{"formula": "CsLu4Ga3Hf2O15", "sg": "P3", "xc": "r2SCANh", "optical permittivity ε_opt": 3.23, "min ω_opt(Γ) [cm^-1]": 28, "highest Γ-point phonon frequency including LO–TO splitting [cm^-1]": 721}
{"formula": "wurtsalt ZnZrN2", "sg": "P3m1", "xc": "r2SCANh", "optical permittivity ε_opt": 7.38, "min ω_opt(Γ) [cm^-1]": 103, "highest Γ-point phonon frequency including LO–TO splitting [cm^-1]": 749}
{"formula": "ZrTi3O8", "sg": "P2/c", "xc": "HSE06", "optical permittivity ε_opt": 4.85, "min ω_opt(Γ) [cm^-1]": 111, "highest Γ-point phonon frequency including LO–TO splitting [cm^-1]": 869}
{"formula": "BaCo(SO4)2", "sg": "C2/m", "xc": "HSE06, on the structure from r2SCAN+U", "optical permittivity ε_opt": 2.61}
{"formula": "Ba8Hf7TiO24", "sg": "Pm-3m", "xc": "r2SCAN", "optical permittivity ε_opt": 4.50, "min. optical phonon freq. [cm^-1]": -31, "highest Γ-point phonon frequency including LO–TO splitting [cm^-1]": 826}
{"formula": "Cu2Ti3Nb2O12", "sg": "P2_1/c", "xc": "HSE06", "optical permittivity ε_opt": 5.12, "min ω_opt(Γ) [cm^-1]": 23, "highest Γ-point phonon frequency including LO–TO splitting [cm^-1]": 947}
{"formula": "RbLuZnF6", "sg": "Imma", "xc": "PBE0", "optical permittivity ε_opt": 1.93, "min ω_opt(Γ) [cm^-1]": -33, "highest Γ-point phonon frequency including LO–TO splitting [cm^-1]": 542}
{"formula": "Li4Al4Ti2Nb4WO25", "sg": "P1", "xc": "r2SCAN", "optical permittivity ε_opt": 4.50, "min. optical phonon freq. [cm^-1]": 47, "highest Γ-point phonon frequency including LO–TO splitting [cm^-1]": 1033, "largest principal Born effective charge of Nb [e]": 10.20, "maximum refractive index n over all polarization directions": 2.21}
{"formula": "TiV2O6", "sg": "Amm2", "xc": "HSEsol", "optical permittivity ε_opt": 6.80, "min ω_opt(Γ) [cm^-1]": 68, "highest Γ-point phonon frequency including LO–TO splitting [cm^-1]": 907, "average frequency of the IR-active modes [cm^-1]": 108, "maximum refractive index n over all polarization directions": 2.66}
{"formula": "TiTa2O4N2", "sg": "P4_2/mnm", "xc": "r2SCAN", "optical permittivity ε_opt": 8.11, "min. optical phonon freq. [cm^-1]": -34, "highest Γ-point phonon frequency including LO–TO splitting [cm^-1]": 911, "maximum refractive index n over all polarization directions": 2.88, "largest principal Born effective charge of Ta [e]": 8.82}
{"formula": "Sr2MgZn(CN2)4", "sg": "Pban", "xc": "r2SCANh", "optical permittivity ε_opt": 3.43, "min ω_opt(Γ) [cm^-1]": 46, "highest Γ-point phonon frequency including LO–TO splitting [cm^-1]": 2262}
{"formula": "α-BiNbO4", "xc": "HSE06", "optical permittivity ε_opt": 5.07, "min ω_opt(Γ) [cm^-1]": 32, "highest Γ-point phonon frequency including LO–TO splitting [cm^-1]": 908}
{"formula": "TiSn7O16", "sg": "Immm", "xc": "r2SCANh", "optical permittivity ε_opt": 4.13, "min ω_opt(Γ) [cm^-1]": 102, "highest Γ-point phonon frequency including LO–TO splitting [cm^-1]": 789}
{"formula": "Y2Zr2O7", "sg": "Ama2", "xc": "r2SCAN", "optical permittivity ε_opt": 4.37, "min ω_opt(Γ) [cm^-1]": 71, "highest Γ-point phonon frequency including LO–TO splitting [cm^-1]": 793, "average frequency of the IR-active modes [cm^-1]": 182, "smallest principal static dielectric constant": 23.7}
{"formula": "CaScTaNbO3N3", "sg": "R3", "xc": "HSE06", "optical permittivity ε_opt": 6.63, "min ω_opt(Γ) [cm^-1]": 69, "highest Γ-point phonon frequency including LO–TO splitting [cm^-1]": 973}
{"formula": "CdZnP4", "sg": "Pc", "xc": "HSEsol", "optical permittivity ε_opt": 8.37, "min ω_opt(Γ) [cm^-1]": 70, "highest Γ-point phonon frequency including LO–TO splitting [cm^-1]": 490}
{"formula": "NaAl(CN2)2", "sg": "C2/m", "xc": "B3LYP", "optical permittivity ε_opt": 3.05, "min ω_opt(Γ) [cm^-1]": 168, "highest Γ-point phonon frequency including LO–TO splitting [cm^-1]": 2298}
{"formula": "Sc6WO12", "sg": "R-3", "xc": "r2SCAN", "optical permittivity ε_opt": 4.82, "min ω_opt(Γ) [cm^-1]": 135, "highest Γ-point phonon frequency including LO–TO splitting [cm^-1]": 840}
{"formula": "Zn3TeS2", "sg": "Cc", "xc": "r2SCANh", "optical permittivity ε_opt": 6.01, "min ω_opt(Γ) [cm^-1]": 59, "highest Γ-point phonon frequency including LO–TO splitting [cm^-1]": 335}
{"formula": "Li2O", "sg": "I4_1/amd", "xc": "r2SCAN", "optical permittivity ε_opt": 2.63, "min. optical phonon freq. [cm^-1]": 201, "highest Γ-point phonon frequency including LO–TO splitting [cm^-1]": 737, "reciprocal effective permittivity for polarons (1/ε∞ − 1/ε0)": 0.184, "expt.": "Li2O (Fm-3m): electronic permittivity 2.68 (infrared reflectivity)"}
{"formula": "KTiOF3", "sg": "Ama2", "xc": "r2SCANh", "optical permittivity ε_opt": 2.45, "min ω_opt(Γ) [cm^-1]": 93, "highest Γ-point phonon frequency including LO–TO splitting [cm^-1]": 968}
{"formula": "CaSn3S4", "sg": "R-3m", "xc": "r2SCAN", "optical permittivity ε_opt": 13.02, "min ω_opt(Γ) [cm^-1]": -36, "highest Γ-point phonon frequency including LO–TO splitting [cm^-1]": 299}
{"formula": "Bi2SiTe4", "sg": "R-3m", "xc": "r2SCAN", "optical permittivity ε_opt": 33.43}
{"formula": "La4O4(O2)3", "sg": "C2/m", "xc": "HSE06, on the structure from r2SCAN+rVV10", "optical permittivity ε_opt": 4.63}
{"formula": "SrAcGaTiO6", "sg": "F-43m", "xc": "PBE0", "optical permittivity ε_opt": 4.46, "min ω_opt(Γ) [cm^-1]": -80, "highest Γ-point phonon frequency including LO–TO splitting [cm^-1]": 813}
{"formula": "CaMg5Ta2O2N6", "sg": "P4bm", "xc": "r2SCAN", "optical permittivity ε_opt": 6.85, "min ω_opt(Γ) [cm^-1]": 98, "highest Γ-point phonon frequency including LO–TO splitting [cm^-1]": 788, "average frequency of the IR-active modes [cm^-1]": 220}
{"formula": "Ti2PoO6", "sg": "P-1", "xc": "r2SCANh", "optical permittivity ε_opt": 5.70, "min ω_opt(Γ) [cm^-1]": 78, "highest Γ-point phonon frequency including LO–TO splitting [cm^-1]": 842}
{"formula": "LiAl2TaN4", "sg": "Pmn2_1", "xc": "r2SCAN", "optical permittivity ε_opt": 4.89, "min ω_opt(Γ) [cm^-1]": 136, "highest Γ-point phonon frequency including LO–TO splitting [cm^-1]": 926, "average frequency of the IR-active modes [cm^-1]": 547}
{"formula": "wurtzite AgBr", "sg": "P6_3mc", "xc": "r2SCAN", "optical permittivity ε_opt": 3.96, "min ω_opt(Γ) [cm^-1]": 13, "highest Γ-point phonon frequency including LO–TO splitting [cm^-1]": 139, "average frequency of the IR-active modes [cm^-1]": 108, "expt.": "AgBr (Fm-3m): electronic permittivity 4.6 (table mostly at 300 K)"}
{"formula": "GaSe", "sg": "Pnnm", "xc": "r2SCANh", "optical permittivity ε_opt": 7.10, "min ω_opt(Γ) [cm^-1]": 54, "highest Γ-point phonon frequency including LO–TO splitting [cm^-1]": 303, "expt.": "GaSe (phase not stated): electronic permittivity 7.443 (high frequency)"}
{"formula": "GaHf2TaO8", "sg": "I-42m", "xc": "r2SCAN", "optical permittivity ε_opt": 4.91, "min ω_opt(Γ) [cm^-1]": 69, "highest Γ-point phonon frequency including LO–TO splitting [cm^-1]": 758, "average frequency of the IR-active modes [cm^-1]": 147}
{"formula": "ZrO(SeO3)", "sg": "Pnma", "xc": "r2SCAN", "optical permittivity ε_opt": 3.78}